Simulation summary

Crystal & Symmetry & Method & Average volume per atom [Å3/atom] & experimental value \\
\hline
SrCaSi & #131 & DFT-r2SCAN & 34 & SrCaSi (Pnma): volume = 30.63 Å³/atom (diffraction) \\